DFT results

At the DFT (r2SCAN) level, AgCu3 in P4/nmm shows a V/N of 13.0 Å³/atom. According to DFT-PBEsol, NaLi2MoO4 in I-4 has a V/N of 12.4 Å³/atom. At the MACE-MPA-0 (machine-learned potential) level, Sc5AsS4 in Immm shows a bulk modulus K of 99 GPa. According to optB88-vdW, CsAuO in I4/mmm has a V/N of 27.4 Å³/atom. In experiments on it, the volume is 26.54 Å³/atom (diffraction). At the DFT (LDA) level, VIn3O6 in R3 (spins ferromagnetic) (remark: doubtful: it includes the strain energy of another functional's geometry) shows an E_f of -1.98 eV/atom. According to DFT (r2SCAN), TeS2 in P212121 has a calculated smallest valence-to-conduction band gap at the same k-point of 1.180 eV. According to vdW-DF3-opt2, C4H8N10O8 in P-1 has a calculated smallest valence-to-conduction band gap at the same k-point of 2.704 eV. At the DFT (LDA) level, MnCdS2 in P-4m2 (remark: not the ground state) shows a net magnetization of 1.25 μB/atom.